First-principles data

Formula, Symmetry, System, Theory, Remark, Calculated band gap [eV], experiment
α-Cs₃Sb₂Cl₉, P321, under 4 GPa pressure, HSE06@PBE, -, 2.55, "Cs3Sb2Cl9 (P321) at ambient pressure: optical gap = 2.86 eV (single crystal, 295 K, UV-vis absorption edge)"
TiTaAl₆, C2/m, -, optB88-vdW, -, 0.00, -
pretulite (ScPO₄), -, -, PBE0+D3(BJ)-ATM, -, 7.36, "optical gap = 7.0 eV (single crystal, excitonic)"
Ti3Ta2Nb3C4, P3m1, +3.6% biaxial strain in the (0001) plane, r²SCAN, -, 0.00, -
TiSnSi₂O₈, P3, under 4.5 GPa pressure, HSEsol, -, 5.42, -
ordered Ge₀.₄Si₀.₆, C2/m, -, GW (G0W0 from PBE), -, 0.92, -
TiSnPt2S8, C2/m, -, PBEsol, -, 0.31, -
SrTiB4C4, P4/m, -, PBEsol, -, 0.00, -
In2PAs, P-4m2, at 0.5 GPa, HSE06, -, 1.01, -
ordered Ga₀.₅Al₀.₅As, P3m1, "biaxial ε_∥ = -0.8%, (0001) plane", PBE, -, 0.82, -
ordered Hg₀.₅Zn₀.₅S, Cm, -, HSE06@PBE, -, 1.45, -
B₄N₃P, R-3m, -, HSE06@PBE, -, 3.65, -
BN, F-43m, -2.4% axial strain in the [110] direction, HSE06, -, 5.70, "unstrained BN (cubic, F-43m): band gap = 6.5 eV (300 K)"
In₇P₄As₃, Cm, "biaxial ε_∥ = +2.4%, (001) plane", PBEsol+D3(BJ), doubtful: the gap is so narrow that the bands may be crossed or inverted, 0.08, -
CdCl2, R-3m, +3% biaxial strain in the (0001) plane, PBE+D3(BJ), -, 3.18, "unstrained CdCl2 (R-3m): band gap = 6.4 eV (single crystal, near-normal-incidence reflectance)"
AuAlSSe, Pmm2, -, HSE06, -, 0.48, -
SrAl₂ZrO₆, I-42m, under 2.5 GPa pressure, PBE0@PBE, -, 5.43, -
Sr₂OCl₂, Cmmm, at the lattice parameters of Sr₂OBr₂, WC, -, 3.49, -
CoNi2RhAl4, P4/mmm, -, PBEsol, -, 0.00, -
CaCdPI, Pmm2, under 1 GPa pressure, HSE06@PBE, -, 1.96, -
rhombohedral KNbO₃, R3m, initially R3m, HSE03, -, 3.52, -
antiperovskite Sc3InB, Pm-3m, at 3 GPa, PBEsol, -, 0.00, -
CoSb₆Te₂, P-62m, at the lattice parameters of CoAs₆Te₂, PBE, -, 0.00, -
ordered Hf₀.₅Ti₀.₅SiC₂, P3m1, "(0001) biaxial strain, ε_∥ = +3%, ε_⊥ = 0", B3LYP, -, 2.43, -
CuFeTa₂O₇, C2, -, TPSS, -, 0.00, -
Na3PS4, I-43m, +3% uniaxial strain along [111], HSE06@PBE, -, 3.29, "unstrained Na3PS4 (P-421c): band gap = 4.05 eV (powder, UV-vis diffuse reflectance)"
ilmenite NaBiO₃, -, -, GLLB-SC, -, 3.19, band gap = 2.6 eV
mullite-type Bi₂Al₄O₉, -, "biaxial ε_∥ = +1%, (001) plane", PBE, -, 2.57, -
C, Ia-3, -, WC, -, 2.33, "C (diamond, Fd-3m): band gap = 5.45 eV (undoped)"
SnS2, -, sheet, PBEsol, -, 1.53, -
ZnS, P3m1, -, r²SCAN, -, 2.53, ZnS (phase not stated): band gap = 3.8 eV (n-type)
LiSrZrNbO6, F-43m, -, PBEsol, -, 2.41, -